Ga3P2As [P3m1]; PBEsol; elastic constant C33 164.5 GPa; elastic constant C44 44.00 GPa; Poisson's ratio (Hill average) 0.242; Vickers hardness (empirical estimate) 7.507 GPa; longitudinal speed of sound in a polycrystal 5.645 km/s; transverse speed of sound in a polycrystal 3.295 km/s
InB<sub>5</sub>N<sub>4</sub>As<sub>2</sub> [Cm]; rev-vdW-DF2 (remark: doubtful: the cell's symmetry or starting geometry may have kept it from a lower structure); energy of formation 0.02 eV per atom
wurtzite InSb [P6<sub>3</sub>mc]; PBEsol; volume 34.6 Å³ per atom [experiment: InSb (F-43m): volume 34.12 Å³/atom (diffraction)]
HfTaC<sub>2</sub> [R-3m]; PBE; energy of formation -0.85 eV per atom
Cu<sub>2</sub>O [Pn-3m], -3% axial strain in the [111] direction; PBEsol; volume 12.8 Å³ per atom [experiment: unstrained Cu2O (Pn-3m): volume 12.97 Å³/atom (diffraction)]
ordered Sn<sub>0.875</sub>Si<sub>0.125</sub> [P3m1], (10-10) biaxial strain, ε = -0.75%; PBEsol; energy relative to the unstrained cell 1.024 meV/atom; mean in-plane stress, positive in tension -0.686 GPa
monoclinic Y<sub>2</sub>O<sub>3</sub>; SevenNet-0 (machine-learned potential); volume 14.1 Å³ per atom [experiment: Y2O3 (Ia-3): volume 14.91 Å³/atom (diffraction)]
MnFeNi<sub>2</sub> [Pmmm], in the unit cell of MnFePt<sub>2</sub>; revPBE; calculated band gap 0.00 eV
NiAs-type MnSb, ferromagnetic (10-10) planes stacked antiferromagnetically; MS2; density of states within about 0.4 eV of the Fermi level 0.557 states/eV per atom; largest spin moment on one atom 3.109 μB [experiment: MnSb (P63/mmc): ordered moment 3.3 μB (powder, for Mn, 293 K, form factor extrapolated to H = 0, neutron diffraction)]
SrC2N2S2 [C2/c]; PBEsol; lattice constant a 9.955 Å; lattice constant b 6.519 Å; lattice constant c 8.011 Å; density 2.603 g/cm³; mean distance to the nearest neighbour 1.519 Å; β of the conventional cell 90.54 ° [experiment: a = 9.855, b = 6.629, c = 8.196 Å (diffraction, on the paper's own axes)]
ordered Ba<sub>0.5</sub>Ca<sub>0.5</sub>TiO<sub>3</sub> [Amm2], (001) biaxial strain, ε = +1%; rigid-ion Morse (force field) (remark: doubtful); energy relative to the unstrained cell 2.605 meV/atom; mean in-plane stress, positive in tension 3.389 GPa
NiP<sub>2</sub> [Pnnm]; revPBE; density of states within about 0.2 eV of the Fermi level 0.274 states/eV per atom
TiIn [P-6m2]; r2SCAN (remark: doubtful); energy relative to the CuPt type structure -50.98 meV/atom
TiMoN<sub>2</sub> [Pmm2], (100) biaxial strain, ε = -1%; PET-OMat-S (machine-learned potential); volume 9.7 Å³ per atom
Sn2GeTe3 [P-3m1], +2.4% uniaxial strain along [1-100], other dimensions held; PBE; energy relative to the unstrained cell 4.116 meV/atom; uniaxial stress, positive in tension 1.859 GPa
DyLaRu<sub>6</sub>C<sub>4</sub> [P6/mmm]; PBE; net moment 0.41 μB per atom
MgIn<sub>2</sub>GeO<sub>6</sub> [R3], in the unit cell of CdIn<sub>2</sub>GeO<sub>6</sub>; PBEsol; mean distance to the nearest neighbour 2.018 Å; mean distance from the Mg site to its 3 nearest neighbours 2.082 Å
Co<sub>2</sub>SbAsS<sub>2</sub> [P2<sub>1</sub>]; PET-MAD-S 1.6 (machine-learned potential); volume 15.6 Å³ per atom
TiO<sub>2</sub> [P3<sub>1</sub>21], uniaxial [0001] strain of +1%, laterally clamped; PBE; mean distance to the nearest neighbour 1.825 Å; shortest distance from O to its first shell of neighbours 1.825 Å; longest distance from O to its first shell of neighbours 1.825 Å
Pb3ZrHf2O9 [Pmm2]; WC; calculated band gap 2.21 eV
Ga<sub>5</sub>BP<sub>6</sub> [Cm]; PET-MAD-S 1.6 (machine-learned potential); energy of formation -0.44 eV per atom
Ge2InSbTe5 [R3m]; LDA; volume 28.6 Å³ per atom
TaMoS<sub>3</sub>Se [P3m1]; PBE+D3(BJ); energy of formation -0.98 eV per atom
PbMgCdSn2S5 [I4mm]; PET-OMAD-S (machine-learned potential) (remark: without LO-TO splitting); top optical phonon 314 cm⁻¹
MnGa<sub>4</sub> [Im-3m], (001) biaxial strain, ε = -1.2%; r2SCAN; calculated band gap 0.00 eV [experiment: unstrained MnGa4 (Im-3m): band gap 0 eV (a metal, no gap)]
HfZr2TiO8 [Cmm2]; PBEsol; energy of formation -3.42 eV per atom
Mg<sub>2</sub>La [Immm]; PBE; volume 28.0 Å³ per atom [experiment: Mg2La (Fd-3m): volume 28.14 Å³/atom (diffraction)]
Ni2TaSi [P4mm]; PBE (remark: without LO-TO splitting); top optical phonon 330 cm⁻¹
3C-SiC; PBEsol; volume 10.4 Å³ per atom [experiment: volume 10.35 Å³/atom (diffraction)]
SiO<sub>2</sub> [P6<sub>2</sub>22], uniaxial [1-100] strain of -4.5%, laterally clamped; PBEsol; energy relative to the unstrained cell 17.58 meV/atom; uniaxial stress, positive in tension -8.497 GPa
ordered CoSi<sub>0.5</sub>Ge<sub>0.5</sub> [Pmc2<sub>1</sub>], -1.6% axial strain in the [100] direction; LAK; density of states within about 0.2 eV of the Fermi level 0.573 states/eV per atom
Cr<sub>3</sub>NiBi<sub>4</sub> [P-3m1]; r2SCAN; volume 22.6 Å³ per atom